CsNa2BO3 (Pmmn): theory against experiment

Volume. In the lab it is 14.52 Å³/atom (diffraction). Calculations give 14.36 Å³/atom with r2SCAN, 14.1 Å³/atom with r2SCAN+rVV10, 15.16 Å³/atom with MACE-MPA-0 (machine-learned potential), 14.41 Å³/atom with SevenNet-l3i5+D3(BJ) (machine-learned potential) and 15.02 Å³/atom with PBE.